Simulation summary

Calculations on La₂Si₃O₉ (P6₃/m) with r²SCAN yield a modulus of rigidity of 31.9 GPa, an elastic modulus of 81.2 GPa, a Poisson's ratio ν of 0.27, a mass per unit volume of 4.15 g cm⁻³, a bulk modulus −V(∂P/∂V) of 59.6 GPa and a universal elastic anisotropy index of 0.17.
Calculations on KN₃H₈ (C222₁) with r2SCAN+rVV10 yield a modulus of rigidity of 9.9 GPa, an elastic modulus of 25.0 GPa, a Poisson's ratio ν of 0.26, a mass per unit volume of 1.39 g cm⁻³, a bulk modulus −V(∂P/∂V) of 17.0 GPa and a universal elastic anisotropy index of 0.32.
Calculations on ScBiSe₂ (R-3m) with r2SCAN+rVV10 yield a modulus of rigidity of 18.2 GPa, an elastic modulus of 49.4 GPa, a Poisson's ratio ν of 0.36, a mass per unit volume of 6.29 g cm⁻³, a bulk modulus −V(∂P/∂V) of 54.2 GPa and a universal elastic anisotropy index of 6.9.
Calculations on Al₄Pd₈Y (I4/mmm) with r²SCAN yield a modulus of rigidity of 53.9 GPa, an elastic modulus of 144 GPa, a Poisson's ratio ν of 0.34, a mass per unit volume of 8.56 g cm⁻³, a bulk modulus −V(∂P/∂V) of 150 GPa and a universal elastic anisotropy index of 0.47.
With r2SCAN+rVV10, we obtain for Sn₂La₅NTe (P4/mmm) a modulus of rigidity of 26.3 GPa, an elastic modulus of 69.1 GPa, a Poisson's ratio ν of 0.31, a mass per unit volume of 6.33 g cm⁻³, a bulk modulus −V(∂P/∂V) of 61.8 GPa and a universal elastic anisotropy index of 0.74.
Calculations on BaSrNi4Sn2 (P-6m2) with r²SCAN yield a modulus of rigidity of 28.5 GPa, an elastic modulus of 74.8 GPa, a Poisson's ratio ν of 0.31, a mass per unit volume of 6.46 g cm⁻³, a bulk modulus −V(∂P/∂V) of 62.8 GPa and a universal elastic anisotropy index of 2.2.
Calculations on Sn₄Pd (P4/nbm) with r²SCAN yield a modulus of rigidity of 20.7 GPa, an elastic modulus of 55.8 GPa, a Poisson's ratio ν of 0.35, a mass per unit volume of 7.93 g cm⁻³, a bulk modulus −V(∂P/∂V) of 61.5 GPa and a universal elastic anisotropy index of 0.31. Measurements on Sn4Pd (Ccce) find a bulk modulus of 89 GPa (powder).
With r²SCAN, we obtain for Os₄La₇C₉ (C2/m) a modulus of rigidity of 47.7 GPa, an elastic modulus of 125 GPa, a Poisson's ratio ν of 0.31, a mass per unit volume of 8.35 g cm⁻³, a bulk modulus −V(∂P/∂V) of 108 GPa and a universal elastic anisotropy index of 1.4.